AgNCO [P21/m], +1% biaxial strain in the (001) plane; r2SCAN+D3(BJ); atomic volume 14.3 Å³/atom; vs experiment: unstrained AgNCO (P21/m): volume 14.89 Å³/atom (diffraction)
ordered MgZnSn0.5Ge0.5O4 [C2/m, #12]; DFT (r2SCAN); atomic volume 10.9 Å³/atom
GeGa4STe6 [P-3m1]; DFT (r2SCAN) (remark: doubtful: it includes the strain energy of another functional's geometry); ΔH_f -0.19 eV/atom
Co4Mn3Fe [Im-3m, #229]; r2SCAN+rVV10; density of electronic states g(E) within roughly 0.4 eV on either side of the Fermi level 0.661 states/eV per atom; spin polarization near E_F 53.50 %; maximum site-projected spin moment 3.059 μB; energy relative to the composition-weighted average of CoFe and CoMn in their Pm-3m forms -10.90 meV per atom
CdLaSn [P63/mmc, #194]; hybrid DFT (HSE06); density of electronic states g(E) within roughly 0.2 eV on either side of the Fermi level 0.498 states/eV per atom; Voigt–Reuss–Hill shear modulus 35.84 GPa; Young's modulus (Voigt–Reuss–Hill average) 89.20 GPa; C11 117.6 GPa; C12 30.83 GPa; C13 45.42 GPa
Ag2Al2Se2TeS [P1]; DFT (r2SCAN) (remark: without LO-TO splitting); maximum zone-center phonon frequency (no LO-TO splitting) 410 cm⁻¹
Ta3AuZn2 [P4/mmm, #123], on the lattice of Ta3CuZn2; hybrid DFT (HSE06); computed bandgap energy 0.00 eV
TiRh3 [Pm-3m]; DFT (r2SCAN); minimum optical phonon frequency ω_min at the Γ point (imaginary modes negative) 166.3 cm⁻¹; dimensionless electron–phonon coupling λ_el-ph 0.419; electron mean free path at 300 K 7.107 nm